DFT results

DFT-LDA run on S3Sb2 [C2/m, monoclinic] finished: mean atomic volume = 23 Å3/atom; vs observed: S3Sb2 (Pnma): volume = 24.33 Å³/atom (225 K, diffraction)
GGA-PBEsol run on AsCdPTi [R3m, rhombohedral], (0001)-plane biaxial strain: -2% finished: mean atomic volume = 24 Å3/atom
DFT-LDA run on Pb2ZnS3 (lead zinc sulfide) [P-3m1, trigonal] finished: mean atomic volume = 22 Å3/atom
GGA-PBE run on YPb3 [Pm-3m], at 10 GPa finished: mean atomic volume = 25 Å3/atom; vs observed: YPb3 (Pm-3m) at ambient pressure: volume = 27.89 Å³/atom (diffraction)
rVV10 run on GeS4Sb2 [R3m, rhombohedral], +1% uniaxial deformation along [0001] finished: mean atomic volume = 24 Å3/atom
PET-MAD-S 1.6 (machine-learned potential) run on WRuC [R3m] finished: mean atomic volume = 12 Å3/atom
MACE-MPA-0 (machine-learned potential) run on BiGeInTe4 [I-4m2, tetragonal] finished: mean atomic volume = 33 Å3/atom
EAM (force field) run on TiMo [Cmmm] (remark: doubtful: it relaxed to a cell whose proportions differ from the given one's by over 8%) finished: mean atomic volume = 17 Å3/atom
optB88-vdW run on Hg2SeTe6Zn5 [Imm2, orthorhombic] finished: mean atomic volume = 31 Å3/atom
PBE+D3(BJ) run on PtSSe [P63mc, hexagonal] finished: mean atomic volume = 20 Å3/atom
PET-OMAD-S (machine-learned potential) run on klockmannite CuSe, -1% uniaxial deformation along [0001] finished: mean atomic volume = 19 Å3/atom; vs observed: unstrained CuSe (P63/mmc): volume = 19.31 Å³/atom (diffraction)
PET-OMat-S (machine-learned potential) run on Al3As4B [P-43m, cubic] finished: mean atomic volume = 21 Å3/atom
r²SCAN run on monoclinic NaNiO2 finished: mean atomic volume = 10 Å3/atom; vs observed: volume = 9.98 Å³/atom (diffraction)
GGA-PBEsol run on InCu7O4 (indium copper oxide) [P2/m, monoclinic], +1% uniaxial deformation along [001] finished: mean atomic volume = 14 Å3/atom
GGA-PBEsol run on SnSi3O8 [Cmmm] finished: mean atomic volume = 9 Å3/atom
GFN1-xTB (tight binding) run on Ge3Si [R3m, rhombohedral] finished: mean atomic volume = 24 Å3/atom